## orthorhombic NiBaF₄ in No. 36
PBE results
mean atomic volume: 15.2 Å³/atom
lab value: volume 14.59 Å³/atom (296 K, diffraction)

## orthorhombic TiBaO₃
rigid-ion Morse (force field) results
remark: doubtful
mean atomic volume: 12.8 Å³/atom
lab value: volume 12.85 Å³/atom (diffraction)

## monoclinic GaCs₃P₂ in No. 15
PBE results
mean atomic volume: 47.1 Å³/atom
lab value: GaCs3P2 (P21/c): volume 37.64 Å³/atom (diffraction)

## trigonal Pb₂Si₄C₃Ge₃ in No. 156
rev-vdW-DF2 results
mean atomic volume: 18.2 Å³/atom

## monoclinic Si₄GeCSn₂ in No. 8, ε_biax = +1.5% in the (001) plane
LDA results
mean atomic volume: 20.3 Å³/atom

## tausonite (TiSrO₃)
AM05 results
mean atomic volume: 11.9 Å³/atom
lab value: volume 11.91 Å³/atom (diffraction)

## orthorhombic NbHf₂TiO₈ in No. 35
r²SCAN results
mean atomic volume: 11.8 Å³/atom

## tetragonal VNbO₄ in No. 109, under uniaxial strain of -4.5% in the [001] direction
PET-OMat-S (machine-learned potential) results
mean atomic volume: 11.4 Å³/atom

## tetragonal AgSc in No. 129
PBEsol results
mean atomic volume: 19.6 Å³/atom
lab value: AgSc (Pm-3m): volume 19.86 Å³/atom (diffraction)

## trigonal CuAg₂ClBr₂ in No. 156
PET-OMAD-S (machine-learned potential) results
mean atomic volume: 20.3 Å³/atom

## rhombohedral Ba₂PCl in No. 166
r²SCAN results
mean atomic volume: 35.7 Å³/atom
lab value: volume 35.15 Å³/atom (diffraction)

## orthorhombic Ta₂Zr in No. 69
PET-OMAD-S (machine-learned potential) results
mean atomic volume: 18.8 Å³/atom

## α-B in R-3m, +1.5% uniaxial strain along [1-100]
CHGNet 0.3.0 (machine-learned potential) results
mean atomic volume: 7.3 Å³/atom
lab value: unstrained B (R-3m): volume 7.32 Å³/atom (diffraction)

## SrAl6HfO12 in C2
PBE results
mean atomic volume: 12.7 Å³/atom

## monoclinic Ti₃NbO₈ in No. 10, ε_biax = +0.5% in the (010) plane
SevenNet-l3i5 (machine-learned potential) results
mean atomic volume: 11.2 Å³/atom

## tetragonal PbCa₂BaO in No. 123, ε_biax = +1% in the (100) plane
SevenNet-0 (machine-learned potential) results
mean atomic volume: 27.9 Å³/atom